Simulation summary

| formula | space group | case | theory | remark | result | measured |
|---|---|---|---|---|---|---|
| hexagonal rhenium diboride (10-10) surface | - | - | r²SCAN | - | surface formation energy 3.38 J/m^2 | - |
| MgSi4C4 | P63/mmc | - | HSE06 | - | computed electronic band gap 1.80 eV | - |
| KSbO2 | C2/c | - | HSE06 | - | computed electronic band gap 2.81 eV | - |
| Na2Zn4W4SiO16F6 | C2/m | - | HSEsol | - | formation energy per atom -2.33 eV per atom | - |
| Co3Ir | Pm-3m | - | r²SCAN | - | formation energy per atom 0.02 eV per atom | - |
| Sc2RhIr | P4/mmm | spin-orbit: if heavy | the Boltzmann equation for a metal (r2SCAN, scaled by Ziman's formula, with PBEsol's spin-orbit correction) | - | phonon-limited resistivity at 77 K from the Ziman formula (r2SCAN, including any spin-orbit correction) 0.69 μΩ cm | - |
| CsSrInS3 | Cmcm | - | r2SCAN with the gap of HSE06, with independent particles | - | film extinction coefficient at 193 nm 1.31; film refractive index at 193 nm 2.30 | - |
| tungsten phosphide | I41md | spin-orbit: if heavy | the bands' velocities (r2SCAN, with PBEsol's spin-orbit correction) | - | Drude plasma energy at the r2SCAN level, with any correction for the spin-orbit interaction 5.04 eV | - |
| Mg2Ti3O8 | P63mc | - | r2SCANh | - | formation energy per atom -3.25 eV per atom | - |
| α-tellurium dioxide | - | - | HSE06 with independent particles, at long wavelengths | - | static birefringence Δn (HSE06, IPA) 0.092; n(0) (HSE06, IPA) 2.11 | size of the birefringence 0.16 (paratellurite, single crystal, at 589 nm), refractive index 2.26 (at 633 nm) |
| realgar (tetraarsenic tetrasulfide) | - | - | r2SCAN+rVV10 | - | V/N 25.0 Å³ per atom | volume 24.95 Å³/atom (293 K, diffraction) |
| Zr8N5 | P-4m2 | - | anisotropic Eliashberg theory in r2SCAN | - | anisotropic Eliashberg Tc with the r2SCAN functional (incl. SOC correction, if any) 0.4 K | - |
| Ga3AsS3 | Pmm2 | - | r²SCAN | - | total magnetic moment per atom 0.00 μB/atom | - |
| Sr4Bi2O (001) surface | I4/mmm | - | r²SCAN | - | surface formation energy 0.39 J/m^2 | - |
| molybdenum trioxide | C2/m | - | r2SCAN+rVV10 | - | elastic shear modulus 33 GPa; elastic modulus 78 GPa | - |
| HgZn2Be7Te10 | P-4m2 | temperature: 300 | HSE06 | - | HSE06 κph(300 K) along the crystallographic c axis from the Peierls–Boltzmann equation 2.93 W/(m·K) | - |
| barium manganate(V) | R-3m | - | r2SCAN+U | - | crystallographic density Dx 5.33 g/cm^3; energy relative to the most stable decomposition products 0 meV/atom | density 5.25 g/cm³ |
| half-Heusler LiAlGe | - | - | r²SCAN | - | formation energy per atom -0.36 eV per atom | - |
| LiAlGe2Si5As2 | C2/m | - | HSE06 | - | computed minimum direct band gap 0.96 eV | - |
| MgZn4InGaO8 | R3m | - | HSE06 | - | computed minimum direct band gap 2.64 eV | - |
| InSn4 | P6/mmm | - | PBEsol | - | formation energy per atom 0.01 eV per atom | - |
| PrOs4Si2 | Cmmm | - | r²SCAN | 4f moments left out | total magnetic moment per atom 0.00 μB/atom | - |
| BaGe2Te5 | I-42m | - | r2SCAN+rVV10 | - | crystallographic density Dx 4.22 g/cm^3; energy relative to the most stable decomposition products 148 meV/atom; E_coh 3.29 eV per atom | - |
| Ni3Be5 | Im-3m | - | r²SCAN | - | compression modulus 179 GPa | - |
| Ni4BeSi | P4mm | - | r²SCAN | - | V/N 10.0 Å³ per atom | - |
| Fe5CoB2 | Amm2 | - | r²SCAN | - | crystallographic density Dx 7.51 g/cm^3; energy relative to the most stable decomposition products 31 meV/atom; E_coh 5.26 eV per atom; DOS(EF) 0.33 per eV per atom | - |
| CaCoGa2Al4 | P4/mmm | - | r²SCAN | - | total magnetic moment per atom 0.00 μB/atom | - |
| BaPrAuS3 | Cmcm | - | an independent-particle absorption spectrum (r2SCAN+rVV10, shifted to HSE06's gap) | 4f levels left out | computed offset of the absorption edge above Eg 0.34 eV; Δn at 589 nm 0.093; optical constant n at 589 nm 2.76 | - |
| TbScGeSiH2 | Amm2 | - | r²SCAN | - | crystallographic density Dx 6.00 g/cm^3; energy relative to the most stable decomposition products 44 meV/atom; DOS(EF) 0.17 per eV per atom | - |
| K2SrV4O12 | P4/nbm | - | r²SCAN | - | elastic shear modulus 24 GPa; elastic modulus 62 GPa | - |
| Ag2BeGeS4 | I-4 | - | HSE06 | - | computed electronic band gap 2.66 eV | - |
| Y5Ge6 (131) surface | Cmmm | - | r²SCAN | - | surface formation energy 0.89 J/m^2 | - |